First-principles data

Zr6NiAl2 (P-62m) by r2SCAN -> volume 20.3 Å³ per atom
Cs2CrSnCl6 (cesium chromium tin chloride) (P4/mmm) by r2SCAN+rVV10 -> volume 29.1 Å³ per atom
BiPtBr (bismuth platinum bromide) (P4/nmm) by r2SCAN+D4 -> volume 25.4 Å³ per atom
Ti5Sn3Se (titanium tin selenide) (P63/mcm) by r2SCAN -> volume 18.4 Å³ per atom
YNiO3 (R-3) by r2SCAN+U -> volume 10.5 Å³ per atom
CaYSi4 (calcium yttrium silicide) (I-4m2) by r2SCAN -> volume 20.0 Å³ per atom
CaAlSi (calcium aluminum silicide) (Cmcm) by r2SCAN -> volume 20.8 Å³ per atom
fcc Ga by r2SCAN+rVV10 -> volume 17.6 Å³ per atom [experiment: Ga (Cmcm): volume = 18.63 Å³/atom (220 K, diffraction)]
CsKHfO3 (cesium potassium hafnium oxide) (I4mm) by r2SCAN -> volume 19.0 Å³ per atom
PbBi2S4 (lead bismuth sulfide) (Pnma) by r2SCAN -> volume 26.1 Å³ per atom [experiment: volume = 25.19 Å³/atom (diffraction)]
RbAlSiTe4 (Ama2) by r2SCAN+rVV10 -> volume 37.1 Å³ per atom
CuI (Cmcm) by r2SCAN+rVV10 -> volume 28.5 Å³ per atom [experiment: CuI (F-43m): volume = 29.08 Å³/atom (diffraction)]
Sr3OI3Cl (P21/m) by r2SCAN+rVV10 -> volume 33.3 Å³ per atom
Rb(AsF3)(BF4) (P-1) by r2SCAN -> volume 15.5 Å³ per atom
BiAl2S4 (bismuth aluminum sulfide) (P4/nnc) by r2SCAN+rVV10 -> volume 24.0 Å³ per atom
La-Th-In compound La2ThIn (P4/mmm) by r2SCAN -> volume 31.7 Å³ per atom